Simulation summary

Task: estimate the PET-OMat-S (machine-learned potential) result for Li$_{3}$Mg$_{2}$ (space group #12).
Answer: formation energy from the elements 0.0 eV/atom

Q: What does PW91 give for Si$_{6}$GeC$_{5}$ (space group #6) (remark: doubtful: it includes the strain energy of another functional's geometry)?
A: The formation energy from the elements is 0.3 eV/atom.

Task: estimate the PBEsol result for TiSi (space group Fm-3m) (remark: doubtful: it includes the strain energy of another functional's geometry).
Answer: formation energy from the elements -0.5 eV/atom
As measured, TiSi (orthorhombic, Pnma) has a formation enthalpy of -39.2 kcal/mol.

Q: What does PBEsol give for B2 ScAg (space group #221)?
A: The formation energy from the elements is -0.3 eV/atom.
Experimentally, ScAg (Pm-3m) has a formation enthalpy of -0.272 eV/atom.

Task: estimate the PBEsol result for Mg$_{2}$ZnCd$_{3}$O$_{6}$ (space group #8).
Answer: formation energy from the elements -1.6 eV/atom

Q: What does PBE give for SnBiSbTe$_{4}$ (space group #160) (remark: doubtful: it includes the strain energy of another functional's geometry)?
A: The formation energy from the elements is -0.2 eV/atom.

Q: What does LAK give for Li$_{8}$Cd$_{4}$Sn$_{3}$Pd (space group #221) (remark: doubtful: it includes the strain energy of another functional's geometry)?
A: The formation energy from the elements is -0.3 eV/atom.

Q: What does PBEsol give for In$_{4}$Ga$_{2}$P$_{3}$As$_{3}$ (space group #8)?
A: The formation energy from the elements is -0.2 eV/atom.

Task: estimate the SevenNet-l3i5 (machine-learned potential) result for BaCeO2F2 (space group R3m).
Answer: formation energy from the elements -3.5 eV/atom

Q: What does LDA give for InGaSe$_{3}$ (space group #160) (remark: doubtful: it includes the strain energy of another functional's geometry)?
A: The formation energy from the elements is -0.5 eV/atom.

Q: What does r2SCAN+D3(BJ) give for Ag$_{2}$BiO$_{3}$ (space group #7)?
A: The formation energy from the elements is -0.7 eV/atom.

Task: estimate the SevenNet-0 (machine-learned potential) result for Sn$_{3}$Ge$_{2}$SiN$_{8}$ (space group #6).
Answer: formation energy from the elements 0.0 eV/atom

Task: estimate the r2SCAN result for Sn$_{2}$GeSi$_{5}$ (space group #38).
Answer: formation energy from the elements 0.1 eV/atom

Q: What does PBEsol give for In$_{4}$AlGaP$_{6}$ (space group #1)?
A: The formation energy from the elements is -0.3 eV/atom.

Task: estimate the SevenNet-l3i5 (machine-learned potential) result for TaS$_{2}$ (tantalum(IV) sulfide) (space group #166) (remark: doubtful: it includes the strain energy of another functional's geometry).
Answer: formation energy from the elements -1.0 eV/atom
Measurements on TaS2 (hexagonal) find a formation enthalpy of -354 kJ/mol (298 K).

Q: What does PBEsol give for BeCoNiGe (space group #216)?
A: The formation energy from the elements is -0.3 eV/atom.